First-principles data

Within DFT-HSE06, a (100)-oriented surface of Ba-Pd-In-Al compound BaPd2InAl (space group P4/nmm) (9.1 Å thick) is found to have a computed band gap E_g of 0.00 eV.
a (010)-oriented B19′ PdTi surface (13.6 Å thick) was studied in DFT-HSE06, where its computed band gap E_g equals 0.00 eV.
Within DFT-r2SCAN, a (110)-oriented CsCl-type BeCu surface (15.1 Å thick) is found to have a computed band gap E_g of 0.00 eV.
A (11-20)-oriented surface of sodium strontium oxide Na2SrO2 (space group P-3m1) (11.2 Å thick) was studied in WC, where its computed band gap E_g equals 2.02 eV.
Within DFT-r2SCAN, the (100) surface of Sc2Pd2Ag (space group P4/mbm) (3.7 Å film) is found to have a computed band gap E_g of 0.00 eV.
The (100) surface of YRh2Zn2 (space group P4/mbm) (7.2 Å film) was studied in DFT-PBEsol, where its computed band gap E_g equals 0.00 eV.
Within DFT-r2SCAN, a (001) film of MoNi2 (about 8 Å thick ({0001} on the underlying hexagonal axes), with Pd for the outermost Ni) is found to have a computed band gap E_g of 0.00 eV.
A (100) film of barium indium phosphide BaInP (film thickness ~8 Å, plane indexed on the ordered lattice, Ca replacing the outermost Ba atoms) was studied in HSEsol, where its computed band gap E_g equals 0.00 eV.
the Mo-Pt-Cu compound MoPt3Cu2 (space group P4/mmm) was studied in OFR2, where its computed band gap E_g equals 0.00 eV.
Ag7AlAuGeSb (space group Cm) was studied in DFT-HSE06, where its computed band gap E_g equals 0.00 eV.
Within HISS, a (11-20)-oriented C2InSZr4 surface (space group P-6m2) (5.0 Å thick) is found to have a computed band gap E_g of 0.00 eV.
the barium strontium oxide Ba3SrO3 (space group R3m) was studied in DFT-PBEsol, where its computed band gap E_g equals 0.25 eV.
Within HSE06+D3(BJ), the scandium indium selenide ScIn2Se4 (space group R-3m) is found to have a computed band gap E_g of 0.00 eV.
A (010)-oriented surface of lanthanum tin germanide La5Sn2Ge (space group Pbam) (6.3 Å thick) was studied in mBEEF, where its computed band gap E_g equals 0.00 eV.
Within HSE12s, a (100)-oriented surface of magnesium cadmium sulfide Mg2Cd3S5 (space group I-4m2) (4.1 Å thick) is found to have a computed band gap E_g of 3.52 eV.
Within DFT-HSE06, a (10-10)-oriented surface of Fe-Pt compound FePt5 (space group P-62m) (4.1 Å thick) is found to have a computed band gap E_g of 0.00 eV.
The (001) surface of VMo2 (space group I4/mmm) (13.8 Å film) was studied in DFT-HSE06, where its computed band gap E_g equals 0.00 eV.
A (100)-oriented surface of Ir-In compound IrIn3 (space group Pnma) (7.5 Å thick) was studied in DFT-HSE06, where its computed band gap E_g equals 0.00 eV. Experiment gives bulk IrIn3 (P42/mnm) a band gap of 0 eV (metallic, no gap).
Within DFT-r2SCAN, MnNSiY (space group P4/nmm) is found to have a computed band gap E_g of 0.00 eV.
Within HISS, the strontium palladium phosphide SrPd2P4 (space group I4/mmm) is found to have a computed band gap E_g of 0.00 eV.
Within DFT-HSE06, a (110)-oriented surface of indium gallium aluminum phosphide InGaAlP3 (space group Cmc2_1) (11.6 Å thick) is found to have a computed band gap E_g of 2.31 eV.
Within DFT-HSE06, a (100) film of potassium cuprate(III) (about 9 Å thick, with sodium in place of the outermost potassium) is found to have a computed band gap E_g of 2.38 eV.
A (001)-oriented surface of Ba-Pt-Al compound BaPtAl2 (space group Cmcm) (7.3 Å thick) was studied in r2SCAN+SOC, where its computed band gap E_g equals 0.00 eV.
A sheet of MoSTe3W (space group P2_1/m) (number of layers: 2) was studied in DFT-HSE06, where its computed band gap E_g equals 1.27 eV.
A (0001)-oriented surface of barium aluminum nitride Ba3AlN3 (space group P6_3/m) (11.1 Å thick) was studied in r2SCAN+D3(BJ)-ATM+SOC, where its computed band gap E_g equals 0.85 eV.
A (100)-oriented surface of strontium copper zinc germanide SrCuZnGe2 (space group P4/nmm) (8.6 Å thick) was studied in DFT (LDA), where its computed band gap E_g equals 0.00 eV.
Within DFT-PBEsol, the Hf-Pd-Ag-Au compound Hf4Pd2AgAu5 (space group I4mm) is found to have a computed band gap E_g of 0.00 eV.
Within DFT-HSE06, the Ta-Mo compound Ta4Mo3 (space group R3m) is found to have a computed band gap E_g of 0.00 eV.
A (100)-oriented surface of Sc-Hf-Sn compound ScHfSn (space group P4/nmm) (8.4 Å thick) was studied in HISS, where its computed band gap E_g equals 0.00 eV.
A (11-20) film of BaAgSi (about 11 Å thick (on the ordered crystal's own axes)) was studied in DFT-HSE06, where its computed band gap E_g equals 0.00 eV.
Within rev-vdW-DF2, the (101) surface of Y5Pd4In (space group P4/mmm) (10.3 Å film) is found to have a computed band gap E_g of 0.00 eV.
Within DFT-HSE06, Y2ScTe2 (space group P4/mbm) is found to have a computed band gap E_g of 0.00 eV.